Computed values

Crystal	Space group	Functional	Elastic constant C33 [GPa]	Elastic constant C44 [GPa]	Elastic constant C66 [GPa]	lab value
hcp Sc	-	revTPSS	107	31.3	33.1	C33 = 107 GPa (295 K, measured values compiled by Hearmon), C44 = 27.7 GPa (α, hcp, 300 K), C66 = 29.8 GPa (hcp, 300 K)
rock-salt KBr	Fm-3m	r²SCANh	38.4	5.4	5.4	C44 = 5 GPa (NaCl type, single crystal)